First-principles data

Calculations on ScYAlN3 [P3m1] with PBEsol yield a formation energy from the elements of -1.63 eV atom⁻¹.
With PBE, we obtain for NiPdSi [F-43m] (same cell size and shape as PtPdSi) an electronic density of states near the Fermi level (within about 0.2 eV) of 0.724 states/eV per atom, an average vF of 4.555 10⁵ m/s, an elastic stiffness constant C11 of 78.19 GPa, an elastic stiffness constant C12 of 103.3 GPa, an elastic stiffness constant C44 of 33.70 GPa and a highest spin magnetic moment among all atomic sites of 0.000 μB.
With PBEsol, we obtain for β-Si3N4 (-0.75% isotropic strain within the (10-10) plane) a cell volume per atom of 10.4 A^3/atom. When unstrained Si3N4 (P63/m) is measured, the volume is 10.39 Å³/atom (200 K, diffraction).
With PBEsol, we obtain for Li2IrZn [F-43m] a mean NN distance of 2.569 Å, a unit-cell edge length a of 5.934 Å and a ⟨d⟩ from the Zn site to its 8 NNs of 2.569 Å.